Simulation summary

We ran r2SCAN+D4 on Al (aluminum) (Fm-3m, cubic) and found that its volume is 15.7 Å^3/atom. When Al (Fm-3m) is measured, the volume is 16.60 Å³/atom (diffraction).
When Li2SbAsO6 (R3, rhombohedral) is calculated with DFT-r2SCAN, the volume is 10.3 Å^3/atom.
We ran DFT-PBE on D1a MoNi4 and found that its volume is 11.7 Å^3/atom. In the lab, MoNi4 (I4/m) shows a volume of 11.66 Å³/atom (diffraction).
We ran PBE+D3(BJ) on GaS (P-6m2) and found that its volume is 21.4 Å^3/atom. When GaS (P63/mmc) is measured, the volume is 21.57 Å³/atom (diffraction).